DFT results

[r2SCAN meta-GGA] zincblende GaP: volume = 20.3 Å^3/atom; vs measured: volume 20.24 Å³/atom (diffraction)
[DFT-LDA] InSb-I: volume = 33.3 Å^3/atom; vs measured: volume 34.12 Å³/atom (diffraction)